According to PET-MAD-S 1.6 (machine-learned potential), GaMg₃Sn₄Sr₂ [P4̄m2] has an elastic stiffness coefficient c11 of 46.16 GPa, an elastic stiffness coefficient c12 of 40.47 GPa, an elastic stiffness coefficient c13 of 30.09 GPa, an elastic stiffness coefficient c33 of 67.47 GPa and an elastic stiffness coefficient c44 of -0.30 GPa.
At the HSE12s level, Co₃Si [Pm3̄m] (alternating spin-up and spin-down (111) planes) shows a total magnetic moment per atom of 0.00 Bohr magnetons per atom.
At the PET-OMat-S (machine-learned potential) level, BiCu₂Sn [P3m1] shows an E_f of 0.07 eV per atom.
According to PET-MAD-S 1.6 (machine-learned potential), AlAsGa₂Se₃ [Cm] has an E_f of -0.71 eV per atom.
At the r²SCAN level, BrI₃Na₂Sn [I4mm] (under 1.5 GPa pressure) shows a me* of 0.13 mₑ.
At the LDA level, Ca₂Sc₃Se₆ [C2/m] (using the Ca₂Sc₃S₆ cell parameters) shows a theoretical energy band gap of 0.00 eV.
According to HSE06, Ba₃Nb₂O₉Sr [P3̄m1] has a theoretical minimum direct band gap of 4.510 eV.
According to r²SCAN, CaHMgP [R3̄m] has an atomic volume of 18.5 Å^3/atom.
According to PBEsol+DMFT, F₃H₆O₃V [R3m] (under 1.5 GPa pressure) has a largest long-lived d-shell local moment in the paramagnetic state of 1.977 Bohr magnetons and a maximum equal-time d-shell moment of 2.127 Bohr magnetons.
According to GLLB-SC, xenon (Xe) [P6₃/mmc] (under 4 GPa pressure) has a me* of 0.32 mₑ.
Measurements on SiC (R3m) find a volume of 10.33 Å³/atom (diffraction). According to r²SCAN, 21H-silicon carbide has an atomic volume of 10.3 Å^3/atom.
According to PET-OMat-S (machine-learned potential), CaO₄Pu [R3̄m] has a bulk modulus K of 128 GPa.
According to GFN1-xTB (tight binding), In2GaAlP4 [R3m] has an atomic volume of 24.0 Å^3/atom.
According to PET-OMat-S (machine-learned potential), Co5O8 [F-43m] has a G_VRH of 59.94 GPa, a Young's modulus (Voigt–Reuss–Hill average) of 157.4 GPa, an elastic stiffness coefficient c11 of 196.3 GPa, an elastic stiffness coefficient c12 of 112.0 GPa, an elastic stiffness coefficient c44 of 75.89 GPa and a VRH Poisson's ratio of 0.313.
At the M08-SO level, Cl₄Cs₂InK [Cm] shows a theoretical energy band gap of 5.69 eV.
At the N12 level, Fe₄Hf₃V [P4/mmm] shows a N(E) within ~0.2 eV of EF of 0.737 states/eV per atom, a spin polarization near the Fermi level of 46.79 %, a highest spin moment of any atom of 0.616 Bohr magnetons, an E_MCA (positive: easy axis, negative: easy plane) of 0.002 meV per atom, an E_MCA/V (easy axis positive) of 0.027 MJ/m³ and an atomic orbital magnetic moment (most magnetic element) of 0.007 Bohr magnetons.
At the r²SCAN level, CrNb₁₆Ti [C2/m] shows an atomic volume of 17.6 Å^3/atom.
According to HSE06, RaMnTeO6 [P312] (at 6 GPa) has a theoretical energy band gap of 3.96 eV.
Measurements on Sn3O4 (P21/c) find a band gap of 2.46 eV (powder, nanostructure, UV-vis diffuse reflectance). At the AK13 level, tritin tetroxide (Sn₃O₄) [P2₁/c] (uniaxial [001] strain of +1.5%) shows a theoretical energy band gap of 2.52 eV.
At the PBEsol level, Ag₄O₈SiSnZn₂ [P1] (biaxial ε∥ = -0.8%, (100) plane) shows a strain-induced change in total energy of 0.779 meV per atom and an average in-plane stress (σxx + σyy)/2 (tensile > 0) of -0.997 GPa.
At the PET-OMAD-S (machine-learned potential) level, AlNb₂ [I4/mmm] shows an atomic volume of 17.1 Å^3/atom.
According to mBEEF, As₂BeCs₄ [R3̄m] has a hole eff. mass (directional harmonic avg.) of 1.496 mₑ.
At the PET-OMat-S (machine-learned potential) level, PbSi₃ [P3m1] shows an atomic volume of 25.1 Å^3/atom.
At the r²SCAN level, AlGaInP₃ [I4mm] shows an atomic volume of 19.3 Å^3/atom.